{"compound": "zircon-type hafnium silicate", "method": "r²SCAN", "density ρ [g/cm3]": 6.95, "cohesive energy (E_coh) [eV/atom]": 7.18, "measured": "density = 6.97 g/cm³ (hafnon, calculated from X-ray cell, synthetic)"}
{"compound": "Sc2Co2Ga", "space_group": "Immm", "method": "r²SCAN", "cell volume per atom [Å³ per atom]": 15.7}
{"compound": "Mg3Fe2H14", "space_group": "P-4", "system": "spin polarization neglected", "method": "r²SCAN", "cell volume per atom [Å³ per atom]": 7.5}
{"compound": "CsZn4P3", "space_group": "R-3m", "method": "r²SCAN+rVV10", "ΔEf [eV/atom]": -0.39}
{"compound": "CeRh2Si", "space_group": "Cmcm", "method": "PBE", "cell volume per atom [Å³ per atom]": 18.4, "measured": "volume = 18.22 Å³/atom (diffraction)"}
{"compound": "Ca2Mg15Al2", "space_group": "R-3m", "method": "r²SCAN", "ΔEf [eV/atom]": -0.01}
{"compound": "BaCo4SnO7", "space_group": "I-4", "system": "pH: 7", "method": "a Pourbaix diagram (r²SCAN+U, with tabulated energies of ions and oxides)", "Pourbaix decomposition energy at pH 7 and 0.4 V [eV/atom]": 0.21, "fraction of atoms, not counting oxygen and hydrogen, that pass into solution or the gas phase at pH 7 and a potential of 0.4 V [%]": 83, "Pilling–Bedworth ratio for the O-containing solids formed at pH 7 and 0.4 V": 0.2}
{"compound": "KLaO2", "space_group": "R-3m", "method": "r²SCAN", "r2SCAN-calculated ε_inf": 3.48}
{"compound": "LuAP (LuAP)", "method": "PBEsol, on the structure from r²SCAN, of the electrons alone, at long wavelengths", "index of refraction (GGA-PBEsol)": 2.035, "PBEsol birefringence": 0.041, "measured": "refractive index = 1.94 (298 K, Ce-activated)"}
{"compound": "UOs2Ga2", "space_group": "Fddd", "method": "PBE", "cell volume per atom [Å³ per atom]": 18.7}
{"compound": "defect chalcopyrite mercury indium selenide", "method": "DD-RSH-CAM with spin-orbit coupling", "computed bandgap [eV]": 1.61, "measured": "band gap = 1.58 eV (experimental column of Table 2)"}
{"compound": "MnP2O7", "space_group": "P21", "method": "r²SCAN", "ΔEf [eV/atom]": -2.21}